{"formula": "orthorhombic WO2", "sg": "Pnma", "xc": "HSE06", "volume [Å³/atom]": 10.8, "experimental value": "WO2 (P21/c): volume 11.09 Å³/atom (diffraction)"}
{"formula": "Nb2CSe2", "sg": "P-3m1, #164", "xc": "r²SCAN+D4", "volume [Å³/atom]": 17.5}
{"formula": "MnPtO4", "sg": "P21/c, #14", "xc": "r²SCAN+U", "volume [Å³/atom]": 10.7}
{"formula": "Pb4AsSe3", "sg": "Pm-3m, #221", "xc": "r²SCAN+rVV10", "volume [Å³/atom]": 28.2}
{"formula": "HfIr6InB", "sg": "F-43m, #216", "xc": "r²SCAN", "volume [Å³/atom]": 14.5}
{"formula": "Ta3S2", "sg": "Aem2", "xc": "r²SCAN", "volume [Å³/atom]": 18.3, "experimental value": "volume 18.05 Å³/atom (diffraction)"}
{"formula": "Sr3Ni6Sb4As2", "sg": "Immm", "xc": "r²SCAN", "volume [Å³/atom]": 20.0}
{"formula": "Pb2ThZrO6", "sg": "P4bm, #100", "xc": "HSE06", "volume [Å³/atom]": 16.9}
{"formula": "zincblende BeTe", "xc": "PBEsol", "volume [Å³/atom]": 22.0}
{"formula": "Nb3Se2", "sg": "I4/mmm, #139", "xc": "vdW-DF-cx", "volume [Å³/atom]": 19.1}
{"formula": "SrO2", "sg": "I4/mmm, #139", "xc": "r²SCAN+rVV10", "volume [Å³/atom]": 13.7, "experimental value": "volume 13.76 Å³/atom (diffraction)"}
{"formula": "LuAgMgTe3", "sg": "R3m, #160", "xc": "r²SCAN", "volume [Å³/atom]": 29.7}
{"formula": "Zr5RuSb3", "sg": "P63/mcm, #193", "xc": "r²SCAN", "volume [Å³/atom]": 21.3}
{"formula": "full-Heusler Fe2HfSi", "xc": "r²SCAN", "volume [Å³/atom]": 12.5}
{"formula": "CaRu2H6", "sg": "Pnma", "xc": "r²SCAN", "volume [Å³/atom]": 8.1}
{"formula": "Cd3Ga2Si2P4S4", "sg": "P-4", "xc": "r²SCAN", "volume [Å³/atom]": 22.0}